Calculations on KVCl6 [F-43m] with r²SCAN yield a mean atomic volume of 28.5 Å3/atom.

In experiments on IrO2 (P42/mnm), the volume is 10.68 Å³/atom (diffraction). Calculations on iridium(IV) oxide [P42/mnm] with DFT-LDA yield a mean atomic volume of 10.4 Å3/atom.

Calculations on TiNb2 [I4/mmm] with r2SCAN+SOC yield a mean atomic volume of 17.7 Å3/atom.

With SevenNet-l3i5 (machine-learned potential), we obtain for Ir2Ni5Ga [Fmmm] a mean atomic volume of 12.1 Å3/atom.